At the DFT-PBEsol level, rhombohedral AlBAs$_{2}$ (space group R3m, No. 160) shows a bulk modulus of 90 GPa.
According to DFT-PBE, cubic Li$_{2}$O (space group Fm$\bar{3}$m, No. 225) has a bulk modulus of 81 GPa. Experiment gives it a bulk modulus of 82 GPa (300 K, from elastic constants by inelastic neutron scattering).
At the DFT-r2SCAN level, cubic CaLi (space group Pm$\bar{3}$m, No. 221) shows a bulk modulus of 17 GPa.
According to DFT-PBEsol, ZnO (space group F-43m) (+1.5% biaxial strain in the (001) plane) has a bulk modulus of 143 GPa. In experiments on unstrained ZnO (wurtzite, P63mc), the bulk modulus is 144 GPa (Voigt average from measured single-crystal stiffnesses).